Calculated properties

GeSi2 (space group No. 156), -1.2% uniaxial strain along [0001] by HSEsol -> theoretical minimum direct band gap 1.718 eV
KBrCl2 (space group No. 166), +3% shear strain between [1-100] and [0001] by vdW-DF2 -> theoretical minimum direct band gap 1.941 eV
ordered In0.2Ga0.8N (space group No. 119) by HSE06 -> theoretical minimum direct band gap 2.165 eV; vs experiment: In0.2Ga0.8N (alloy, P63mc): band gap = 2.58 eV (film, 51 nm, band-edge photoluminescence peak)
ordered CdGeAs0.5P1.5 (space group No. 5) by r2SCAN+rVV10 -> theoretical minimum direct band gap 1.005 eV
ScAl5N6 (space group P31m) by HSE06 -> theoretical minimum direct band gap 5.252 eV, hole conductivity effective mass (directional harmonic mean) 1.073 m_0
ScInAl2N4 (space group C2/m), +1% biaxial strain in the (001) plane by TPSSh -> theoretical minimum direct band gap 2.834 eV
beryllium sulfide (space group No. 136) by QSGW -> theoretical minimum direct band gap 5.922 eV
chalcopyrite CdGeP2 (space group I-42d) by WC -> theoretical minimum direct band gap 0.733 eV; vs experiment: band gap = 1.8 eV (chalcopyrite, 298 K)
MgCd2S3 (space group No. 156) by CAM-B3LYP -> theoretical minimum direct band gap 5.166 eV
Sr2CN2Cl2 (space group No. 12) by PBEsol -> theoretical minimum direct band gap 4.655 eV
CoSbS4 (space group C2/m), on the lattice of CoAsS4 by HSE06 -> theoretical minimum direct band gap 1.845 eV
ZrTiO4 (space group C2), +3% biaxial strain in the (001) plane by DD-PBE0 -> theoretical minimum direct band gap 5.329 eV; vs experiment: unstrained ZrTiO4 (alloy, Pbcn): band gap = 3.65 eV (diffuse reflectance at room temperature)
RbTlPb2Cl6 (space group No. 146) by r2SCANh -> theoretical minimum direct band gap 3.963 eV
ScHBrI (space group R3m) by HSE06+D3(BJ) -> theoretical minimum direct band gap 3.430 eV, hole conductivity effective mass (directional harmonic mean) 0.757 m_0, G_Hill 22.73 GPa, aggregate Young's modulus Y (VRH) 56.61 GPa, elastic stiffness c11 116.7 GPa, elastic stiffness c12 30.30 GPa
InPO4 (space group I-4), on the lattice of GaPO4 by SG4 -> theoretical minimum direct band gap 4.050 eV
Mg2HgO3 (space group R-3m) by HSE06 -> theoretical minimum direct band gap 3.370 eV, hole conductivity effective mass (directional harmonic mean) 1.117 m_0
ordered In0.5Ga0.5P (space group No. 160), on the lattice of InGaAs2 by HISS -> theoretical minimum direct band gap 1.411 eV; vs experiment: unstrained In0.5Ga0.5P (alloy, F-43m): band gap = 1.9 eV (298 K, direct, disordered, lattice-matched to GaAs, spectroscopic ellipsometry)
CaClI (space group No. 12), +1.5% uniaxial strain along [001] by evGW0@r2SCAN (remark: doubtful: the step to a band edge, which was taken from another method's bands, may not hold here) -> theoretical minimum direct band gap 6.812 eV
ScTaO4 (space group I-4m2) by DD-r2SCANH -> theoretical minimum direct band gap 5.437 eV
anticotunnite lithium sulfide by DD-r2SCANH -> theoretical minimum direct band gap 6.234 eV
Mg2CdZnSe4 (space group Cm), +1.6% biaxial strain in the (001) plane by DD-r2SCANH -> theoretical minimum direct band gap 3.165 eV
AsOF (space group No. 33), +3% uniaxial strain along [001], other dimensions held by r2SCAN50 -> theoretical minimum direct band gap 8.513 eV
Pb3S2Se (space group No. 71) by HSE06 -> theoretical minimum direct band gap 0.652 eV
Rb2NaInBr4 (space group No. 10) by TPSSh -> theoretical minimum direct band gap 3.848 eV
Zr2N2Se (space group No. 194) by HSE06 -> theoretical minimum direct band gap 2.479 eV
ordered In0.25Al0.75P0.25As0.75 (space group No. 25), -3% uniaxial strain along [010], other dimensions held by HSE06 -> theoretical minimum direct band gap 1.831 eV
K2CaIBr3 (space group No. 8), +3% uniaxial strain along [010] by HSE06 -> theoretical minimum direct band gap 4.735 eV
BGa2As2Sb (space group No. 156) by HSE06 -> theoretical minimum direct band gap 1.506 eV
Ba2ScNbO6 (space group No. 12), on the lattice of Sr2ScNbO6 by HSE06 -> theoretical minimum direct band gap 4.356 eV
ordered ZnSe0.5Te0.5 (space group No. 115), +1.5% uniaxial strain along [001] by HSE06 -> theoretical minimum direct band gap 1.919 eV; vs experiment: unstrained ZnSe0.5Te0.5 (alloy, F-43m): band gap = 2.3 eV
rock-salt YN (space group Fm-3m), +1.5% biaxial strain in the (001) plane by HSE06 -> theoretical minimum direct band gap 1.553 eV, strain energy 7.255 meV atom⁻¹, average of the two in-plane principal stresses (tension taken as positive) 5.131 GPa; vs experiment: unstrained YN (Fm-3m): smallest direct gap = 1.45 eV (powder, optical absorption edge)
PdGeS4 (space group P2/m) by rVV10 (remark: doubtful: the gap is so narrow that the bands may be crossed or inverted) -> theoretical minimum direct band gap 0.597 eV